Calculated properties

Experiment gives FeAs (MnP type) an ordered moment of 0.5 μB (for Fe, helical magnetic structure). At the AM05 level, hexagonal iron arsenide (P6$_{3}$/mmc, No. 194) (started as P63/mmc) shows a density of states within about 0.2 eV of the Fermi level of 0.951 states/eV per atom, a mean Fermi velocity of 3.185 10⁵ m/s, a spin polarisation near the Fermi level of -36.84 % and a largest spin moment on one atom of 0.947 μB.
Measurements on unstrained BeO (P63mc) find a static permittivity of 6.7 (at 1 GHz). At the PBEsol level, alpha-beryllium oxide (+1% uniaxial strain along [11-20]) shows a static dielectric constant of 7.
According to AM05, Pb2ZrTiO6 (P4mm) (-3% biaxial strain in the (001) plane, other dimensions held) has a calculated smallest direct gap of 2.104 eV.
According to LAK, rhombohedral B$_{4}$Co$_{3}$LaO$_{12}$ (R32, No. 155) (+3% biaxial strain in the (0001) plane, other dimensions held) has a hole mass (harmonic mean over directions) of 2.577 m_e.
When ZrCl4 (P2/c) is measured, the volume is 27.82 Å³/atom (diffraction). According to PBE+D2, monoclinic zirconium tetrachloride (P2/c, No. 13) has a volume of 28 Å³ per atom.
According to MACE-MPA-0 (machine-learned potential), monoclinic As$_{2}$Ga$_{5}$P$_{2}$Sb (Cm, No. 8) (-4.5% biaxial strain in the (001) plane, other dimensions held) has an energy relative to the unstrained cell of 50.71 meV/atom and a mean in-plane stress, positive in tension of -8.460 GPa.
At the HSE06@PBE level, ZrSn4S8Se2 (P3m1) (+1.5% biaxial strain in the (0001) plane) shows a calculated smallest direct gap of 1.986 eV.
According to MACE-MPA-0 (machine-learned potential), orthorhombic C$_{2}$Ge$_{5}$Sn$_{3}$ (Imm2, No. 44) has an elastic Debye temperature of 229.1 K.
According to r2SCAN, orthorhombic AlLa$_{2}$O$_{7}$Ta (Cmmm, No. 65) has a formation energy of -3.0 eV per atom.
At the LDA level, orthorhombic Al$_{2}$Bi$_{2}$Cd (Cmmm, No. 65) shows a formation energy of 0.2 eV per atom.
At the PET-OMAD-S (machine-learned potential) level, trigonal Hg$_{8}$S$_{5}$Se$_{3}$ (P3m1, No. 156) (+1.6% uniaxial strain along [0001], other dimensions held) shows an energy relative to the unstrained cell of 1.853 meV/atom and a uniaxial stress, positive in tension of 1.379 GPa.
According to PBEsol, RuCoIrSi6 (I4mm) has a volume of 14 Å³ per atom.
At the PBE level, monoclinic Pb$_{4}$Sn$_{3}$Te$_{7}$ (C2/m, No. 12) shows a volume of 34 Å³ per atom.
At the WC level, rhombohedral SSe$_{4}$Zn$_{5}$ (R3m, No. 160) (+1% biaxial strain in the (0001) plane, other dimensions held) shows an electron effective mass of 0.11 electron masses.
As measured, In (I4/mmm) has a volume of 26.02 Å³/atom (diffraction). At the PET-OMat-S (machine-learned potential) level, hexagonal indium (P6$_{3}$/mmc, No. 194) shows a volume of 28 Å³ per atom.
According to PBEsol, Fe2PtPd (P4/mmm) (spins ferromagnetic) has a volume of 13 Å³ per atom.
According to PET-OMat-S (machine-learned potential), Zr3Ti4N7 (Immm) (remark: without LO-TO splitting) has a highest zone-center phonon of 542 cm⁻¹.
According to MS2, tetragonal MgS$_{2}$Sn (P4mm, No. 99) (remark: doubtful) has an electron effective mass of 0.28 electron masses.
According to PBE, HfTi3Si3Ge (Pm) (+1% uniaxial strain along [001]) has a lattice constant a of 5.097 Å, a lattice constant b of 3.694 Å, a lattice constant c of 6.758 Å, a density of 6.250 g/cm³, a mean distance to the nearest neighbour of 2.536 Å and a shortest distance from Si to its first shell of neighbours of 2.416 Å.
According to LAK, rhombohedral Li$_{2}$NbO$_{6}$Ta (R3, No. 146) (+2% uniaxial strain along [0001]) has a hole mass (harmonic mean over directions) of 1.991 m_e.
Experiment gives MgF2 (P42/mnm) a band gap of 12.0 eV. At the PW91 level, rutile magnesium fluoride (P4$_{2}$/mnm, No. 136) shows a calculated smallest direct gap of 6.858 eV.
At the LDA level, trigonal C$_{4}$Pb$_{3}$Sn (P3m1, No. 156) shows a calculated band gap of 0.0 eV.
At the LDA level, orthorhombic Ge$_{3}$Si$_{7}$ (Imm2, No. 44) (at 2 GPa) shows a volume of 20 Å³ per atom.
At the PBEsol level, rhombohedral GeSi$_{3}$ (R-3m, No. 166) shows an elastic constant C33 of 180.7 GPa, an elastic constant C44 of 52.99 GPa, a Poisson's ratio (Hill average) of 0.227, a Vickers hardness (empirical estimate) of 8.816 GPa, a longitudinal speed of sound in a polycrystal of 7.259 km/s and a transverse speed of sound in a polycrystal of 4.313 km/s.
According to MACE-MPA-0 (machine-learned potential), orthorhombic HfO$_{6}$PbSnSr (Pmmm, No. 47) (at 12 GPa) has a lowest optical phonon at the zone centre (negative if imaginary) of -170.1 cm⁻¹.
Measurements on SnO (Cmc21) find a = 5, b = 5.72, c = 11.12 Å (diffraction, on the paper's own axes). Measurements on SnO (tetragonal, P4/nmm) at ambient pressure find a density of 6.446 g/cm³. According to PBE+D3(BJ), orthorhombic tin monoxide (Cmc2$_{1}$, No. 36) (at 1.5 GPa) has a lattice constant a of 4.594 Å, a lattice constant b of 5.004 Å, a lattice constant c of 11.62 Å, a density of 6.702 g/cm³, a mean distance to the nearest neighbour of 2.164 Å and a shortest distance from O to its first shell of neighbours of 2.164 Å.
At the r2SCAN level, tetragonal As$_{2}$F$_{12}$Fe (I-42d, No. 122) shows a magnetic moment of 0.3 μB per atom.
According to PW91, monoclinic Cu$_{2}$GaInO$_{4}$ (P2/m, No. 10) has an electron effective mass of 0.42 electron masses.
At the LDA (VWN) level, tetragonal CdO$_{2}$Sn (P4mm, No. 99) shows an electron effective mass of 0.36 electron masses.
At the PBEsol level, Ga2NAs (P-4m2) (+1.12% shear strain between [100] and [001]) shows a lowest optical phonon at the zone centre (negative if imaginary) of 101.0 cm⁻¹.
At the PBEsol level, rhombohedral AlBN$_{2}$ (R3m, No. 160) (-1% biaxial strain in the (0001) plane) shows an energy relative to the unstrained cell of 3.135 meV/atom and a mean in-plane stress, positive in tension of -6.022 GPa.
At the PBEsol level, InGa4Al3Sb8 (R3m) (at 2 GPa) shows a change in volume of -3.539 %.